First-principles data

With HSE06@PBE, we obtain for InGa3Se2S2 (P3m1) a calculated minimum direct energy gap of 1.572 eV.
With DFT (PBE), we obtain for TaWMoP₃ (P3m1, #156) a density of states within about 0.4 eV of the Fermi energy of 0.415 states/eV per atom.
With TPSS, we obtain for ordered InAs₀.₅Sb₀.₅ (P4mm, #99) (initially P4mm) (remark: doubtful: it includes the strain energy of another functional's geometry) a formation energy per atom of 0.01 eV per atom.
Calculations on Sr₃HfTi₂O₉ (Cmmm, #65) (-2% biaxial strain parallel to (001)) with DFT (PBEsol) yield a calculated minimum direct energy gap of 2.472 eV.
With r2SCAN+rVV10, we obtain for Nb₄TaVC₂N₄ (Cm, #8) (uniaxially strained by +1% along [100]) a calculated Eg of 0.00 eV.
Calculations on t-Se (-0.5% biaxial strain parallel to (0001)) with PBE+D3(BJ) yield an atomic volume of 24.3 Å³ per atom. In experiments on unstrained Se (P3121), the volume is 26.10 Å³/atom (diffraction).
With DFT (PBEsol), we obtain for a two-dimensional structure of ordered Sb₂Se₁.₅Te₁.₅ (+3% in-plane biaxial strain) (remark: doubtful) an ionization energy of 5.07 eV.
With rev-vdW-DF2, we obtain for FeSe (Fm-3m, #225) (remark: not the ground state) a density of states within about 0.2 eV of the Fermi energy of 1.930 states/eV per atom, a mean Fermi velocity ⟨vF⟩ of 2.377 10⁵ m/s, a spin polarization around the Fermi energy of -74.37 %, a highest spin magnetic moment among all atomic sites of 2.772 μ_B, a polarization-averaged intraband plasma energy of 6.283 eV and a (ρλ)_avg over directions of 5.867 10⁻¹⁶ Ω m². Experimentally, FeSe (P4/nmm) has a plasma energy of 1.36 eV (film, in the basal plane, 300 K, infrared conductivity).
With DFT (PBEsol), we obtain for CaCo2Zn9 (P6/mmm) (-1.2% biaxial strain in the (0001) plane) a lattice parameter along the a axis of 8.234 Å, a unit cell dimension c of 2.967 Å, a density ρ of 7.115 g cm⁻³, an average nearest-neighbour interatomic distance of 2.493 Å, a minimum distance from Zn to its nearest neighbors of 2.377 Å and a distance from zinc to the furthest atom in its first coordination sphere of 3.105 Å.
With PBE+D3(BJ), we obtain for MoSSe (P-6m2, #187) (-1.6% biaxial strain parallel to (0001)) a lowest zone-center optical phonon frequency (negative if imaginary) of 35.62 1/cm.
Calculations on SiSn (Pmma) (-3.6% biaxial strain in the (100) plane, other dimensions held) with DFT (PBEsol) yield a strain energy of 36.85 meV/atom and a mean in-plane normal stress in the tension-positive convention of -6.325 GPa.
Calculations on Sn₃S₂Se (I4/mmm, #139) with PET-OMat-S (machine-learned potential) yield a formation energy per atom of -0.42 eV per atom.
Calculations on TaZrN2 (P3m1) (at 6 GPa) with PET-MAD-S 1.6 (machine-learned potential) (remark: doubtful: it relaxed to a cell whose proportions differ from the given one's by over 8%) yield an atomic volume of 13.9 Å³ per atom.
Calculations on m-Li₂ZrO₃ (+1% biaxial strain parallel to (001)) with RPBE yield a me* of 0.78 mₑ.
Calculations on AuAg₂In₃ (Amm2, #38) with PET-OMat-S (machine-learned potential) yield a formation energy per atom of -0.04 eV per atom.
With MACE-MPA-0 (machine-learned potential), we obtain for HfNbTi2O8 (Pmmm) (-3.6% biaxial strain in the (001) plane) an atomic volume of 11.1 Å³ per atom.
Calculations on CdZn5O6 (P-4m2) with DFT (PBE) yield a me* of 0.08 mₑ.
Calculations on Ge₃Hf₂SnO₉ (P3m1, #156) with DFT (PBEsol) (remark: doubtful) yield a hole effective mass (harmonic mean over directions) of 5.686 mₑ.
With rVV10, we obtain for Ge₂V₂Te₅ (P-3m1, #164) (remark: without LO-TO splitting) a maximum zone-center phonon frequency (no LO-TO splitting) of 177 1/cm.
Calculations on CdI2-type HfS₂ (under +3.38% shear between [1-100] and [0001]) with PBE+D3(BJ) (remark: doubtful) yield a me* of 0.54 mₑ.
Calculations on rhombohedral InSe with PBE+D3(BJ) yield an atomic volume of 29.3 Å³ per atom.
Calculations on ordered Ga₀.₅Al₀.₅P (P3m1, #156) (uniaxially strained by -0.75% along [11-20]) with DFT (PBE) yield a low-frequency dielectric constant of 11.5.
Calculations on Sc₂Ge₂Te₅ (P-3m1, #164) (+4.5% (0001) biaxial strain, out-of-plane dimension fixed) with rev-vdW-DF2 yield a strain energy of 30.98 meV/atom and a mean in-plane normal stress in the tension-positive convention of 3.504 GPa.
Calculations on CuAu-type In₀.₅Ga₀.₅As (uniaxially strained by +3% along [110]) with DFT (PBEsol) yield an atomic volume of 25.6 Å³ per atom.